Simulation summary

| Crystal | Symmetry | Case | experimental value | Theory | Remark | Result |
|---|---|---|---|---|---|---|
| HgGaBr4 | P-1, #2 | at a pressure of 6 GPa | - | vdW-DF2 | - | calculated band gap 2.27 eV |
| HfWSi2C4 | P3m1 | - | - | DFT-HSE06 | - | formation energy 0.12 eV/atom |
| Sc2SSe2 | Immm | at 1 GPa | - | DFT-r2SCAN | - | calculated smallest direct gap 1.355 eV |
| Hg2Zn3Se4Te | R3m, #160 | +0.5% (0001) biaxial strain | - | DFT-r2SCAN | - | lattice constant a 4.230 Å; lattice constant c 51.73 Å; density 6.468 g/cm³; mean distance to the nearest neighbour 2.543 Å; shortest distance from Hg to its first shell of neighbours 2.644 Å; longest distance from Hg to its first shell of neighbours 2.660 Å |
| Cd3Hg3S4Te2 | P3m1, #156 | - | - | DFT-PBEsol | without LO-TO splitting | highest zone-center phonon frequency 277 cm-1 |
| InAl3P2Sb2 | Cm, #8 | - | - | GW (G0W0 from r²SCAN) | - | calculated band gap 1.67 eV |
| In2GeSTe2 | P3m1 | - | - | DFT (LDA) | doubtful: it relaxed to a cell whose proportions differ from the given one's by over 8% | density of states within about 0.2 eV of the Fermi level 0.459 states/eV per atom |
| Au3Cu | Pm-3m | +1% biaxial strain in the (110) plane | - | DFT-PBEsol | - | energy relative to the unstrained cell 1.251 meV/atom; mean in-plane stress, positive in tension 1.746 GPa |
| BaMn2PbGe | Cmcm, #63 | - | - | DFT-PBEsol | not the ground state | formation energy -0.04 eV/atom |
| ZrSe2Cl2 | P-1 | - | - | r²SCAN+D3(BJ) | - | calculated smallest direct gap 1.601 eV |
| Al3Ga2As5 | R3m, #160 | - | - | DFT-PBEsol | - | density 4.338 g/cm³; mean distance to the nearest neighbour 2.454 Å; lattice constant a 4.009 Å; lattice constant c 49.09 Å; mean distance from the Al site to its 4 nearest neighbours 2.455 Å |
| InAlN2 | P3m1, #156 | +0.5% (11-20) biaxial strain | - | DFT-PBEsol | - | volume 13.0 Å³/atom |
| HfIrAuIn | F-43m | - | - | DFT-PBEsol | - | formation energy -0.44 eV/atom |
| In4BiN3 | P-43m, #215 | - | - | DFT-PBEsol | - | bulk modulus 89 GPa |
| Na3ZnF6 | R3 | on the lattice of Na3HgF6 | - | DFT-r2SCAN | without LO-TO splitting | highest zone-center phonon frequency 409 cm-1 |
| Cu2SiS3 | Cmc21, #36 | +1.5% (010) biaxial strain | unstrained Cu2SiS3 (Cc): band gap 2.56 eV (powder) | DFT-HSE06 | - | calculated smallest direct gap 2.566 eV |
| MnBeZn2O4 | I-42m, #121 | -0.8% axial strain in the [110] direction | - | CAM-B3LYP | - | largest spin moment on one atom 4.251 μB; energy relative to the unstrained cell 0.359 meV/atom; uniaxial stress, positive in tension -1.348 GPa |
| 10H-zinc sulfide | - | -0.75% (11-20) biaxial strain | unstrained ZnS (zinc blende, F-43m): band gap 3.7 eV | DFT-HSE06 | - | calculated smallest direct gap 3.420 eV |
| gallium(III) telluride | Cc, #9 | - | Ga2Te3 (α, F-43m): formation enthalpy -239 kJ/mol | DFT (LDA) | - | formation energy -0.27 eV/atom |
| iron distannide | P4/mmm, #123 | - | - | DFT-HSE06 | - | calculated band gap 0.00 eV |
| BaFeAsO6 | P312, #149 | - | - | DFT-HSE06 | not the ground state | calculated band gap 2.78 eV |
| GaAl6As5Bi2 | R3m, #160 | - | - | DFT-PBEsol | - | bulk modulus 59 GPa |
| Cd4Se3Te | Pm | - | - | Stillinger-Weber (force field) | - | volume 29.2 Å³/atom |
| CsRbCd2P2 | P4mm, #99 | - | - | r²SCAN+D4+SOC | - | formation energy -0.44 eV/atom |